Simulation summary

Task: estimate the LDA result for SrAg2SnSi (space group I4mm).
Answer: ΔE<sub>f</sub> -0.38 eV atom⁻¹

Task: estimate the PET-MAD-S 1.6 (machine-learned potential) result for Ti<sub>6</sub>PdIn (space group Pm-3, No. 200).
Answer: ΔE<sub>f</sub> -0.25 eV atom⁻¹

Task: estimate the r2SCAN+rVV10 result for Cd<sub>2</sub>MgSe<sub>2</sub>Te (space group Immm, No. 71).
Answer: ΔE<sub>f</sub> -0.79 eV atom⁻¹

Q: What does LDA give for BAl<sub>4</sub>Sb<sub>5</sub> (space group I-4, No. 82)?
A: The ΔE<sub>f</sub> is 0.02 eV atom⁻¹.

Task: estimate the GGA-PBEsol result for PtAlSn (space group F-43m, No. 216).
Answer: ΔE<sub>f</sub> -0.67 eV atom⁻¹

Q: What does r²SCAN give for Co<sub>3</sub>PtNi<sub>2</sub> (space group P3m1, No. 156)?
A: The ΔE<sub>f</sub> is 0.04 eV atom⁻¹.

Task: estimate the WC result for Tl<sub>2</sub>ZrCl<sub>4</sub>Br<sub>2</sub> (space group C2/m, No. 12) (remark: doubtful: it includes the strain energy of another functional's geometry).
Answer: ΔE<sub>f</sub> -1.44 eV atom⁻¹

Q: What does r2SCAN+D3(BJ) give for As<sub>2</sub>SnSe<sub>5</sub> (space group P1, No. 1)?
A: The ΔE<sub>f</sub> is -0.17 eV atom⁻¹.

Task: estimate the LDA result for NaAgIn<sub>2</sub>S<sub>4</sub> (space group I-4, No. 82).
Answer: ΔE<sub>f</sub> -0.70 eV atom⁻¹

Q: What does r2SCAN+D3(BJ)-ATM give for Br4 Li1 Na1 Sr1 (space group Cm, #8)?
A: The ΔE<sub>f</sub> is -2.17 eV atom⁻¹.

Task: estimate the optB88-vdW result for ZrInSeS (space group R3m, No. 160).
Answer: ΔE<sub>f</sub> -1.23 eV atom⁻¹

Q: What does r²SCAN give for Na2MgGeTe4 (space group I-4) (remark: doubtful: it relaxed to a cell whose proportions differ from the given one's by over 8%)?
A: The ΔE<sub>f</sub> is -0.71 eV atom⁻¹.

Q: What does LDA give for Ag<sub>5</sub>Sn (space group R32, No. 155)?
A: The ΔE<sub>f</sub> is -0.03 eV atom⁻¹.

Q: What does TM give for NaAg2BiBr4Cl2 (space group P1) (remark: doubtful: it includes the strain energy of another functional's geometry)?
A: The ΔE<sub>f</sub> is -0.91 eV atom⁻¹.

Q: What does GGA-PBEsol give for Zr<sub>2</sub>Pt<sub>2</sub>GeSi (space group R3m, No. 160)?
A: The ΔE<sub>f</sub> is -1.05 eV atom⁻¹.

Task: estimate the HSE result for AgSbO<sub>3</sub> (space group C2/m, No. 12).
Answer: ΔE<sub>f</sub> -1.02 eV atom⁻¹

Q: What does r²SCAN give for chalcopyrite BeSiAs2 (space group I-42d)?
A: The ΔE<sub>f</sub> is -0.30 eV atom⁻¹.

Task: estimate the SevenNet-l3i5 (machine-learned potential) result for KMgZnBO<sub>3</sub>Br<sub>2</sub> (space group R3, No. 146).
Answer: ΔE<sub>f</sub> -2.05 eV atom⁻¹

Q: What does r2SCAN+D3(BJ)-ATM give for Nb<sub>5</sub>Al (space group Cmmm, No. 65)?
A: The ΔE<sub>f</sub> is -0.13 eV atom⁻¹.

Task: estimate the r2SCAN+D3(BJ)-ATM+SOC result for MgHgZn<sub>3</sub>S<sub>5</sub> (space group R3m, No. 160).
Answer: ΔE<sub>f</sub> -0.99 eV atom⁻¹

Task: estimate the SCAN result for NbTaAl<sub>6</sub> (space group C2/m, No. 12) (remark: doubtful: it includes the strain energy of another functional's geometry).
Answer: ΔE<sub>f</sub> -0.41 eV atom⁻¹

Q: What does HSE06+D3(BJ) give for AgAuBr2Cl2 (space group P-1)?
A: The ΔE<sub>f</sub> is -0.44 eV atom⁻¹.

Q: What does HSE give for TaCoGe (space group P6<sub>3</sub>mc, No. 186)?
A: The ΔE<sub>f</sub> is -0.28 eV atom⁻¹.

Task: estimate the r²SCAN result for CuIn<sub>3</sub>Sb<sub>2</sub>Te<sub>2</sub> (space group P-4m2, No. 115).
Answer: ΔE<sub>f</sub> -0.30 eV atom⁻¹

Q: What does PET-MAD-S 1.6 (machine-learned potential) give for Y<sub>2</sub>Cl<sub>3</sub>I<sub>3</sub> (space group P-6, No. 174) (remark: doubtful: it relaxed to a cell whose proportions differ from the given one's by over 8%)?
A: The ΔE<sub>f</sub> is -2.17 eV atom⁻¹.

Task: estimate the HSE result for YOsGe3 (space group I4mm).
Answer: ΔE<sub>f</sub> -0.47 eV atom⁻¹

Q: What does LDA give for K<sub>3</sub>TlIn<sub>2</sub>I<sub>6</sub> (space group Cm, No. 8) (remark: doubtful: it includes the strain energy of another functional's geometry)?
A: The ΔE<sub>f</sub> is -1.16 eV atom⁻¹.

Q: What does HSE give for Zr<sub>2</sub>AuAl<sub>2</sub> (space group P4/mbm, No. 127) (remark: doubtful: it includes the strain energy of another functional's geometry)?
A: The ΔE<sub>f</sub> is -0.66 eV atom⁻¹.

Q: What does GGA-PBEsol give for GaAl<sub>4</sub>Sb<sub>5</sub> (space group Imm2, No. 44)?
A: The ΔE<sub>f</sub> is -0.12 eV atom⁻¹.

Task: estimate the LDA result for SnSi<sub>3</sub>O<sub>8</sub> (space group Immm, No. 71) (remark: doubtful: it includes the strain energy of another functional's geometry).
Answer: ΔE<sub>f</sub> -2.70 eV atom⁻¹

Q: What does GGA-PBEsol give for D019 MoCo<sub>3</sub>?
A: The ΔE<sub>f</sub> is -0.10 eV atom⁻¹.
Measurements on it find a formation enthalpy of -21.2 kJ/mol (298 K, solid-electrolyte emf data).

Q: What does r2SCAN-L give for K<sub>3</sub>Ag<sub>3</sub>Bi<sub>2</sub> (space group R-3m, No. 166)?
A: The ΔE<sub>f</sub> is -0.32 eV atom⁻¹.